Calculated properties

We ran Boltzmann equation in r2SCAN on MnV₂O₅ [#63] (temperature: 300) and found that its mean width of the phonons, as a share of their frequency, in r2SCAN at 300 K is 3.1 % and its share of the lattice thermal conductivity that is tunnelling between modes in r2SCAN at 300 K is 8.74 %. We ran DFT (r2SCAN) on the (0001) surface of W2N [P63/mmc] and found that its work function is 5.73 eV. We ran r2SCAN+rVV10 on AcIr₂In₂ [#129] and found that its shear modulus is 26 GPa and its Young's modulus is 73 GPa. We ran DFT (r2SCAN) on ScHfMo4 [F-43m] and found that its shear modulus is 62 GPa and its Young's modulus is 167 GPa. We ran HSE06 with spin-orbit coupling where it matters, at 300 K on chalcopyrite MgSnAs2 [I-42d] and found that its density-of-states mass of the holes in HSE06 is 0.46 mₑ. When Ni₂ZnSi₂ [#164] is calculated with DFT (r2SCAN), the magnetic moment is 0.00 μB/atom. When chalcopyrite-type LiPN₂ is calculated with HSE06+D3, the volume is 8.9 Å³/atom. When it is measured, the volume is 9.31 Å³/atom (diffraction). When RhAsS [P213] is calculated with DD-r2SCANH with spin-orbit coupling, the excess of the least direct gap over the band gap by DD-r2SCANH is 0.35 eV. When Er7Au2Te2 [C2/m] is calculated with r2SCAN+rVV10, with independent particles, the film's extinction coefficient k at 248 nm is 1.72 and the film's refractive index n at 248 nm is 2.27. We ran r2SCAN+U on NaMn₃(CO₃)₄ [#2] and found that its volume is 10.3 Å³/atom. When C (carbon) [#227] is calculated with hybrid DFT (HSE06), the calculated least direct gap is 7.03 eV, the density is 3.58 g/cm³ and the energy above competing phases is 63 meV/atom. Measurements on it find a smallest direct gap of 7.12 eV (diamond, natural diamond, onset of direct absorption, optical absorption) and a density of 3.512 g/cm³ (cubic, 298 K). When RbPbAsO4 [P21/m] is calculated with r2SCAN+rVV10 with the gap of HSE06, with independent particles, the film's extinction coefficient k at 365 nm is 0.00 and the film's refractive index n at 365 nm is 2.02. We ran r2SCAN+rVV10 on KPd₂In₃ [#191] and found that its magnetic moment is 0.00 μB/atom. We ran hybrid DFT (HSE06) on LaAgZnAs₂ [#156] and found that its calculated least direct gap is 0.82 eV. When Ag2VO2(PO4) [C2/m] is calculated with r2SCAN+rVV10, the magnetic moment is 0.00 μB/atom. When Li₃Mn₃Ti₂O₁₀ [#2] is calculated with r2SCAN+U, the density is 3.90 g/cm³ and the energy above competing phases is 58 meV/atom.